[LDA] Ge3SSeTe (P3m1): K0 = 52 GPa
[PBEsol] PtMg2 (Fm-3m): K0 = 74 GPa
[PET-OMat-S (machine-learned potential)] TaSi2C2Sn (P3m1): K0 = 159 GPa
[PET-OMAD-S (machine-learned potential)] B13Si2 (R-3m): K0 = 141 GPa
[PET-OMat-S (machine-learned potential)] TaMo2CN2 (Cm): K0 = 348 GPa
[PET-OMat-S+D3(BJ) (machine-learned potential)] InGa2As3 (P63mc), on the lattice of InGa2Sb3: K0 = 18 GPa
[PET-OMat-S (machine-learned potential)] AuAg2Cd (P3m1): K0 = 86 GPa
[optB88-vdW] TiHfCN (P4/mmm): K0 = 260 GPa
[MACE-MPA-0 (machine-learned potential)] LuYO3 (P3m1): K0 = 155 GPa
[LDA] arsenolamprite (As): K0 = 40 GPa [expt.: As (R-3m): bulk modulus = 41.2 GPa (single crystal, single-crystal X-ray diffraction in helium at room temperature)]
[SevenNet-0 (machine-learned potential)] KAlTi2O6 (Pmm2) (remark: doubtful: it relaxed to a cell whose proportions differ from the given one's by over 8%): K0 = 38 GPa
[MACE-MPA-0 (machine-learned potential)] ordered Pd2Ge0.5Si0.5 (P-6): K0 = 162 GPa
[r2SCAN] ordered In0.25Ga0.75Sb (Amm2): K0 = 49 GPa
[PBE] LaGd3O6 (Pm): K0 = 123 GPa
[PBEsol] Li2VNbO6 (R-3): K0 = 150 GPa
[MACE-MPA-0+D3(BJ) (machine-learned potential)] Al4TeSe2S (P31m): K0 = 31 GPa